Computed values

According to HSE06, the neutral Ga(Al) defect (next to 1 As and 5 P) in GaAl6P3As4 [P-1] (28-atom simulation cell, with respect to the elemental phases) (remark: doubtful: it includes the strain energy of another functional's geometry) has a formation energy of 0.70 eV.

According to TM, the neutral Fe(P) defect in filled skutterudite ThFe4P12 (periodic cell with 34 atoms) has a net spin moment of the cell of 1 μB and a largest spin moment on one atom of 1.234 μB.

At the HSEsol level, Cs2Au2SnS4 [C2/c] shows a calculated widest gap near the Fermi level of 3.103 eV and a calculated gap between filled and empty levels of 3.103 eV.

At the HSE06 level, dihafnium nitride (10-10) [P-3m1] (13.9 Å thick layer) shows a work function of 3.54 eV.

At the r2SCAN level, the Cd(Ga) defect in GaAl3Sb4 [P3m1] (1 out of 4) shows a substitution energy of 0.70 eV.

At the r2SCAN level, the neutral V(B) defect in LaFeCoB2 [I-4m2] (periodic cell with 25 atoms) shows a mean outward shift of the defect site's first shell of neighbours of -0.060 Å and a largest shift of a host atom of 0.169 Å.

According to MS1, the Zn(Al) defect in Ba2WAlO6 [Fm-3m] (1 out of 4) (remark: doubtful: it includes the strain energy of another functional's geometry) has a substitution energy of 2.32 eV.

According to PBEsol, a substitutional vanadium impurity at the S site (4-fold site) in magnesium pyrosulfate [P-1] (1 out of 8) has a calculated widest gap near the Fermi level of 3.601 eV and a calculated gap between filled and empty levels of 0.127 eV.

At the PBEsol level, Nb6Mn7 (10-11) [R-3m] (8.2 Å thick layer) shows a work function of 4.13 eV.

At the LDA level, the In(Si) defect in Ti4AuSiN2 [P-6m2] (1 out of 4) shows a density of states within about 0.4 eV of the Fermi level of 0.505 states/eV per atom.

According to HSE06, the (010) surface of Rb2CuTaSe4 [Fddd] (6.9 Å film) has a mean distance to the nearest neighbour of 2.632 Å, a distance between the film's outermost nuclei of 5.471 Å and a shortest distance between two atoms of 2.386 Å.

According to r2SCAN, the neutral v(N) defect (next to 6 V) in Zr4V2C3N3 [P3m1] (periodic cell with 36 atoms) has a mean outward shift of the defect site's first shell of neighbours of 0.251 Å and a largest shift of a host atom of 0.328 Å.

According to HSE06, SrIr5Zn7 [C2] has a density of states within about 0.4 eV of the Fermi level of 0.370 states/eV per atom.

At the PBEsol level, FeNiB2 [P21/m] shows a lattice constant a of 3.928 Å, a lattice constant b of 3.015 Å, a lattice constant c of 5.229 Å, a density of 7.304 g/cm³, a mean distance to the nearest neighbour of 1.948 Å and a β of the conventional cell of 91.46 °.

At the PBEsol level, the Zn(Cu) defect in YbCuBi [Cmc21] (1 out of 8) (remark: doubtful) shows a density of states within about 0.4 eV of the Fermi level of 2.481 states/eV per atom.

According to r2SCAN, uranium nitride chloride (1 0 0) [P4/nmm] (11.4 Å thick layer) (remark: doubtful) has a work function of 3.29 eV.

At the HSE06 level, the Co(Sn) defect in cubic barium stannate (1 out of 8) (remark: doubtful) shows a calculated widest gap near the Fermi level of 1.700 eV. In experiments on undoped BaSnO3 (cubic perovskite, Pm-3m), the band gap is 2.95 eV (single crystal, optical transmission).

According to r2SCAN, MgHg4SeTe4 [Imm2] has a formation energy of -0.40 eV per atom.

According to rMS-RPBEl, S substituting for Se (site 4 of 4) in W3MoSe8 [P-6m2] (1 in 24) has a calculated widest gap near the Fermi level of 1.086 eV and a calculated gap between filled and empty levels of 1.086 eV.

According to r2SCAN, In2ZrTiF10 [Cm] (remark: doubtful) has a hole mass (harmonic mean over directions) of 1.011 m_e.

At the BEEF-vdW level, the neutral V(Pb) defect (next to 2 Se and 4 Te) in Pb4SeTe3 [Cmmm] (periodic cell with 32 atoms) shows a calculated widest gap near the Fermi level of 0.777 eV and a calculated gap between filled and empty levels of 0.000 eV.

According to PBEsol, BaAuNiSn2 (1 0 0) [P4/nmm] (9.4 Å thick layer) has a surface energy of 0.82 J/m².

According to r²SCAN+D3(BJ)-ATM, the Si(N) defect (next to 1 Al and 3 Ga) in Ga3AlN4 [Pmm2] (1 out of 16) has a net spin moment of the cell of 1 μB and a largest spin moment on one atom of 0.240 μB.

At the PBEsol level, the neutral Ge(i) defect in Ag2FeGeSe4 [Pmn21] (periodic cell with 32 atoms) shows a net spin moment of the cell of 0.036 μB and a largest spin moment on one atom of 3.020 μB.